Computed values

According to r2SCAN+D3(BJ), Hf4ZrS8Te2 in C2/m (at 2 GPa) has a DOS near E_F (about ±0.4 eV) of 0.157 states/eV per atom. At the MGGAC level, Ag2CoGeSe4 in #31 (remark: not the ground state) shows a largest on-site spin moment of 2.417 Bohr magnetons. According to HSE12s, O6PtY2Zn in #12 has a calculated lowest direct bandgap of 3.966 eV. At the LDA level, Cu2F4Li in #227 (in the unit cell of LiAg2F4) shows a calculated band gap of 0.0 eV. According to RPA@PBEsol, CoHfPd in #107 (remark: doubtful: it includes the strain energy of another functional's geometry) has an E_form of -0.4 eV atom⁻¹. At the PBEsol level, Co2NiPdPt2 in #99 (+0.75% isotropic strain within the (001) plane) shows a V/N of 13 A^3/atom. At the PBEsol level, MnMoNb2Ta8 in #139 shows a V/N of 17 A^3/atom. According to r2SCAN+D3(BJ), β-O2Te in #61 (-4.5% isotropic strain within the (001) plane) has an electron effective mass of 0.50 mₑ. At the MACE-MPA-0 (machine-learned potential) level, BaAuZn2Si in I4mm shows a lowest Γ-point phonon frequency excluding acoustic modes (imaginary reported as negative) of 71.22 1/cm. At the HSE06+D3 level, C16H12N8S2 in #2 shows a V/N of 11 A^3/atom. Experimentally, it has a volume of 10.72 Å³/atom (153 K, diffraction). At the r²SCAN level, Ag6Ir in #139 (remark: doubtful: it includes the strain energy of another functional's geometry) shows an E_form of 0.2 eV atom⁻¹. At the PET-OMat-S+D3(BJ) (machine-learned potential) level, Li2Nb6O30Ti7 in #143 (-3% strain applied along the [1-100] axis) shows an elastic strain energy of 4.707 meV/atom and a uniaxial tensile stress (negative in compression) of -4.304 GPa. At the PBEsol level, AgCa2CeS4 in #10 shows a DOS near E_F (about ±0.2 eV) of 1.180 states/eV per atom, a spin polarization P close to the Fermi level of 94.02 % and a largest on-site spin moment of 0.832 Bohr magnetons. At the MACE-MPA-0 (machine-learned potential) level, Fe4Ni3Pt2 in #44 shows an E_form of -0.1 eV atom⁻¹. According to PET-OMAD-S (machine-learned potential), ordered CdGe0.5Si0.5N2 in #121 (-1.5% isotropic strain within the (001) plane) has an elastic strain energy of 4.525 meV/atom and an average of the two in-plane principal stresses (tension taken as positive) of -3.985 GPa. According to PET-MAD-S 1.6 (machine-learned potential), Hf3Sn in #223 (in the unit cell of Nb3Sn) has an aggregate compressional wave velocity V_P of 4.213 km/s, a transverse sound velocity v_t of the polycrystalline aggregate of 2.100 km/s and a θ_D from the mean sound velocity of 263.9 K.